[r²SCAN+rVV10] Ba2GdInSe5 (space group Cmc21), at 300 K: κ_L = 1.7 W/mK, isotope-pure lattice thermal conductivity (LTC) = 1.8 W/mK, lattice thermal conductivity at a crystallite size of 100 nm = 1.3 W/mK, lattice heat diffusivity = 1.3 mm²/s, C_V/V = 1.34 MJ/(m³ K), heat-capacity-weighted phonon–phonon linewidth in per cent of frequency = 1.4
[r²SCAN] YbPO4 (space group I41/a), at 300 K: κ_L = 6.5 W/mK, isotope-pure lattice thermal conductivity (LTC) = 6.5 W/mK, lattice thermal conductivity at a crystallite size of 100 nm = 4.3 W/mK, lattice heat diffusivity = 2.5 mm²/s, C_V/V = 2.61 MJ/(m³ K), heat-capacity-weighted phonon–phonon linewidth in per cent of frequency = 1.3; vs measured: YbPO4 (I41/amd): thermal conductivity 11.71 W/(m K) (polycrystal, 98% dense, 293 K, from thermal diffusivity and specific heat)
[r²SCAN+rVV10] gold indium selenide (AuInSe2) (space group I-42m), at 300 K: κ_lat (a axis) = 3.0 W/mK, κ_L,b = 3.0 W/mK, κ_lat (c axis) = 0.95 W/mK
[r²SCAN+rVV10] yttrium chloride (Y2Cl3) (space group C2/m), at 600 K: κ_lat (a axis) = 1.2 W/mK, κ_L,b = 3.0 W/mK, κ_lat (c axis) = 1.3 W/mK
[r²SCAN] strontium tungsten oxide (Sr3WO6) (space group P21/c), at 300 K: κ_lat (a axis) = 1.6 W/mK, κ_L,b = 1.6 W/mK, κ_lat (c axis) = 1.6 W/mK
[r²SCAN] MgAl2O4 (space group Cmcm), at 600 K: κ_lat (a axis) = 9.4 W/mK, κ_L,b = 7.1 W/mK, κ_lat (c axis) = 6.3 W/mK
[r²SCAN+rVV10] thallium terbium telluride (TlTbTe2) (space group R-3m), at 300 K: κ_L = 1.3 W/mK, isotope-pure lattice thermal conductivity (LTC) = 1.3 W/mK, lattice thermal conductivity at a crystallite size of 100 nm = 0.99 W/mK, lattice heat diffusivity = 1.1 mm²/s, C_V/V = 1.19 MJ/(m³ K), heat-capacity-weighted phonon–phonon linewidth in per cent of frequency = 3.2
[r²SCAN+rVV10] barium samarium indium sulfide (Ba3SmInS6) (space group R-3c), at 300 K: κ_L = 1.9 W/mK, isotope-pure lattice thermal conductivity (LTC) = 1.9 W/mK, lattice thermal conductivity at a crystallite size of 100 nm = 1.3 W/mK, lattice heat diffusivity = 1.3 mm²/s, C_V/V = 1.46 MJ/(m³ K), heat-capacity-weighted phonon–phonon linewidth in per cent of frequency = 2.8
[r²SCAN] calcium molybdenum nitride (Ca3MoN4) (space group Pmn21), at 600 K: κ_lat (a axis) = 4.9 W/mK, κ_L,b = 3.6 W/mK, κ_lat (c axis) = 6.5 W/mK
[r²SCAN] Zn3As2O8 (space group P21/c), at 300 K: κ_L = 1.3 W/mK, isotope-pure lattice thermal conductivity (LTC) = 1.3 W/mK, lattice thermal conductivity at a crystallite size of 100 nm = 1.2 W/mK, lattice heat diffusivity = 0.51 mm²/s, C_V/V = 2.52 MJ/(m³ K), heat-capacity-weighted phonon–phonon linewidth in per cent of frequency = 5.3
[r²SCAN+U] magnesium indium vanadium oxide (MgInVO4) (space group P4122), at 300 K: κ_lat (a axis) = 17 W/mK, κ_L,b = 17 W/mK, κ_lat (c axis) = 18 W/mK
[r²SCAN] strontium gadolinium rhodium oxide (Sr3GdRhO6) (space group R-3c), at 300 K: κ_L = 4.9 W/mK, isotope-pure lattice thermal conductivity (LTC) = 5.0 W/mK, lattice thermal conductivity at a crystallite size of 100 nm = 3.6 W/mK, lattice heat diffusivity = 2.0 mm²/s, C_V/V = 2.42 MJ/(m³ K), heat-capacity-weighted phonon–phonon linewidth in per cent of frequency = 1.8